In experiments on Ni (Fm-3m), the C12 is 154.9 GPa (single crystal, 300 K), the C44 is 131.7 GPa (0 K) and the ordered moment is 0.6 μB (fcc, for Ni, 0 K, neutron diffraction). When γ-Ni is calculated with DFT-PBE, the elastic stiffness c12 is 156.2 GPa, the elastic stiffness c44 is 127.4 GPa and the maximum site-projected spin moment is 0.650 Bohr magnetons.